First-principles data

Within r2SCAN meta-GGA, NaLiSi2C4 in P3m1 is found to have a computed band gap of 1.72 eV.
AuK2Sb in R3m was studied in HSE06 hybrid DFT, where its computed band gap equals 0.00 eV.
Within HSE06+D3, GaNH6 in R3m is found to have a computed band gap of 5.46 eV.
Within r2SCAN meta-GGA, CdNaSb in F-43m is found to have a computed band gap of 0.30 eV.
Within DD-r2SCANH with spin-orbit coupling, SrNaP in Pnma is found to have a computed band gap of 2.62 eV.
AuCu2Li in P4/nmm was studied in r2SCAN meta-GGA, where its computed band gap equals 0.00 eV.
Al3ZnTi2 in Cmmm was studied in r2SCAN meta-GGA, where its computed band gap equals 0.00 eV.
Within HSE06 hybrid DFT, WLi2O4-IV is found to have a computed band gap of 5.30 eV. Experimentally, WLi2O4 (R-3) has an optical gap of 3.5 eV (indirect allowed Tauc fit, UV-Vis Kubelka-Munk Tauc plot).
Within r2SCAN meta-GGA, CoLiGe in P4/nmm is found to have a computed band gap of 0.00 eV.
GaY3C in Pm-3m was studied in r2SCAN meta-GGA, where its computed band gap equals 0.00 eV.
Within HSE06 hybrid DFT, chalcopyrite MgSiAs2 in I-42d is found to have a computed band gap of 1.80 eV. In the lab, it shows an optical gap of 1.83 eV (at an unstated temperature).
Within r2SCAN meta-GGA, TaAgO3 in R-3c is found to have a computed band gap of 2.34 eV.
CrSeBr in P42/mmc was studied in r2SCAN meta-GGA, where its computed band gap equals 0.38 eV.
B3AsP2 in R3m was studied in r2SCAN meta-GGA, where its computed band gap equals 1.24 eV.
NbCl3 in P-62m was studied in rev-vdW-DF2, where its computed band gap equals 0.41 eV.
Within HSE06+D3, YSbBr6 in C2 is found to have a computed band gap of 3.74 eV.
Within HSE06 hybrid DFT, AuMgCsTe2 in I-4m2 is found to have a computed band gap of 1.81 eV.
Within HSE06 hybrid DFT, rhombohedral TiBaO3 is found to have a computed band gap of 3.96 eV. Measurements on TiBaO3 (tetragonal perovskite) find a band gap of 3.2 eV (approximate value).
Al4Sr3Ge4 in Immm was studied in r2SCAN meta-GGA, where its computed band gap equals 0.00 eV.
Within HSE06 hybrid DFT, SnTi2SrO6 in R3m is found to have a computed band gap of 2.57 eV.
Within DD-r2SCANH with spin-orbit coupling, AlSeCl in P21/m is found to have a computed band gap of 5.29 eV.
Within HSE06 hybrid DFT, BiAgSeS in Cmc21 is found to have a computed band gap of 1.61 eV.
Within r2SCAN meta-GGA, SnYSi in Cmcm is found to have a computed band gap of 0.00 eV.
Within HSE06 hybrid DFT, MoPbCa2O6 in R3 is found to have a computed band gap of 3.22 eV.